- Li4CuFe3O8 (R-3m): r²SCAN+U largest atomic moment 3.99 μB, magnetisation 0.00 T, lead of parallel spins over the best other order -6 meV per magnetic atom
- Ba2MnReO6 (Fm-3m): r²SCAN+U largest atomic moment 4.20 μB, magnetisation 0.34 T, size of the spin polarisation at Fermi level 100 %, lead of parallel spins over the best other order 74 meV per magnetic atom; vs observed: saturation moment per atom = 0.391 μB
- Li2V8O5N5 (P-6m2): r2SCAN (remark: the magnetic order is undecided) largest atomic moment 0.25 μB, magnetisation 0.00 T, size of the spin polarisation at Fermi level 0.0 %, lead of parallel spins over the best other order -2 meV per magnetic atom
- Sr3Cu2O4I2 (I4/mmm): r²SCAN+rVV10 largest atomic moment 0.48 μB, magnetisation 0.00 T, lead of parallel spins over the best other order -54 meV per magnetic atom
- MnTiF7 (C2/c): r²SCAN+U (remark: the magnetic order is undecided) largest atomic moment 3.30 μB, magnetisation 0.00 T, lead of parallel spins over the best other order -0.4 meV per magnetic atom
- Cs2MnFeCl6 (C2/m): r²SCAN+rVV10 largest atomic moment 4.38 μB, magnetisation 0.22 T, lead of parallel spins over the best other order -43.3 meV per magnetic atom
- Na3Tc2PdAs3 (P21/m): r2SCAN (remark: the magnetic order is undecided) largest atomic moment 0.52 μB, magnetisation 0.06 T, size of the spin polarisation at Fermi level 6 %, lead of parallel spins over the best other order 1.2 meV per magnetic atom
- EuHfO3 (Imma): r²SCAN+rVV10 (remark: the magnetic order is undecided) largest atomic moment 6.71 μB, magnetisation 1.22 T, lead of parallel spins over the best other order 1 meV per magnetic atom